[GFN1-xTB (tight binding)] TiMoS4 (P-6m2) (remark: doubtful: it relaxed to a cell whose proportions differ from the given one's by over 8%): volume = 17.6 Å³ per atom
[PBE] HfGeTe4 (Cmc21): volume = 31.9 Å³ per atom [measured: volume 29.03 Å³/atom (290 K, diffraction)]
[PBEsol] Sb2TlP3 (P-6m2): volume = 27.2 Å³ per atom
[SevenNet-0 (machine-learned potential)] magnesium aluminum nitride Mg3Al2N4 (C2/c), +3% equibiaxial strain in (100): volume = 11.3 Å³ per atom
[PET-OMat-S+D3(BJ) (machine-learned potential)] AsCaIMg (Pmm2), +3% equibiaxial strain in (001): volume = 36.0 Å³ per atom
[LDA] Rb2InAlSe4 (I-42m): volume = 27.0 Å³ per atom
[PBEsol] NiCuIn (P3m1), at 15 GPa: volume = 12.8 Å³ per atom
[SevenNet-0+D3(BJ) (machine-learned potential)] copper indium aluminum oxide Cu2InAlO4 (P-3m1), -0.8% equibiaxial strain in (0001): volume = 11.7 Å³ per atom
[SevenNet-l3i5 (machine-learned potential)] intermetallic FeCoNi (P3m1): volume = 10.9 Å³ per atom
[PBEsol] SrMnCO2 (Pmmm): volume = 11.3 Å³ per atom
[PET-OMat-S (machine-learned potential)] InGaNSb (P3m1): volume = 22.4 Å³ per atom
[PET-OMat-S (machine-learned potential)] strontium aluminum hafnium oxide SrAl2HfO6 (Imm2), +3% equibiaxial strain in (100): volume = 11.1 Å³ per atom
[PBE] scandium aluminum nitride Sc3Al2N5 (R-3m), uniaxially strained by +0.75% along [11-20]: volume = 10.4 Å³ per atom
[PBE] Zr4Co7Ge6 (Im-3m): volume = 14.4 Å³ per atom
[MACE-MPA-0 (machine-learned potential)] In6PAs2Sb3 (Cm): volume = 26.9 Å³ per atom
[PBE] CP4Sr2Zr (C2/m): volume = 22.2 Å³ per atom
[revPBE] CdHgSTe (P3m1), +0.8% equibiaxial strain in (0001): volume = 33.0 Å³ per atom
[PBEsol] manganese thallium telluride Mn3TlTe3 (P63/m): volume = 21.9 Å³ per atom
[Stillinger-Weber (force field)] Zn4S2SeTe (P3m1), +1.5% uniaxial strain along [0001]: volume = 23.1 Å³ per atom
[PBEsol] zirconium titanium niobium nitride ZrTi3NbN5 (I4mm), +2.4% equibiaxial strain in (001): volume = 10.5 Å³ per atom
[LDA] GeO6Si2 (C222), -1% equibiaxial strain in (001): volume = 14.3 Å³ per atom
[PBEsol] hafnium molybdenum chromium nitride Hf3Mo2CrN6 (P3m1) (remark: not the ground state): volume = 10.5 Å³ per atom
[GFN1-xTB (tight binding)] GaAlP2 (P3m1): volume = 21.9 Å³ per atom
[PBE] ScBiRu2O6 (P4/mmm): volume = 12.3 Å³ per atom